Calculated properties

Task: estimate the PBEsol+SOC result for CsCl-type FeAl.
Answer: density of states within about 0.4 eV of the Fermi level 1.165 states/eV per atom, largest spin moment on one atom 0.723 μB and largest orbital moment on one atom, in size 0.043 μB
When it is measured, the ordered moment is 0 μB (for Fe).

Task: estimate the PBEsol result for Ge4As7N [R3] (at the lattice parameters of Si4As7N).
Answer: density of states within about 0.4 eV of the Fermi level 0.261 states/eV per atom

Q: What does rVV10 give for GaSbSeTe2 [Cm]?
A: The density of states within about 0.4 eV of the Fermi level is 0.256 states/eV per atom.

Task: estimate the HSE06+D3(BJ) result for ZrSnSe2Te2 [Pm].
Answer: density of states within about 0.4 eV of the Fermi level 0.198 states/eV per atom

Task: estimate the AM05+U result for Ti2O3 [C2/m] (remark: doubtful: the cells may be in different spin or electronic states, so their differences needn't come from the stated change).
Answer: density of states within about 0.4 eV of the Fermi level 0.442 states/eV per atom

Task: estimate the HSEsol result for Ti6CuRu2Zn3 [Cmmm].
Answer: density of states within about 0.4 eV of the Fermi level 0.490 states/eV per atom and highest zone-centre vibration of the computed cell 304.8 cm⁻¹

Q: What does SCAN give for A15 Nb3Pt [Pm-3n]?
A: The density of states within about 0.4 eV of the Fermi level is 1.055 states/eV per atom.

Task: estimate the MVS result for ordered PtS1.25Te0.75 [P3m1].
Answer: density of states within about 0.4 eV of the Fermi level 0.182 states/eV per atom

Q: What does LDA give for Ti3Sn [Pm-3m]?
A: The density of states within about 0.4 eV of the Fermi level is 1.455 states/eV per atom.

Q: What does r²SCAN give for Ba2Ga2AlSi [P-4m2]?
A: The density of states within about 0.4 eV of the Fermi level is 0.351 states/eV per atom, the highest zone-centre vibration of the computed cell is 263.8 cm⁻¹ and the energy of mixing from BaGaAl and BaGaSi in the P4/nmm structure is 14.83 meV/atom.

Task: estimate the LDA result for L10 IrMn [P4/mmm].
Answer: density of states within about 0.4 eV of the Fermi level 1.085 states/eV per atom and largest spin moment on one atom 2.225 μB

Q: What does optPBE-vdW give for TaNbPt4Al6 [I4/mmm]?
A: The density of states within about 0.4 eV of the Fermi level is 0.343 states/eV per atom.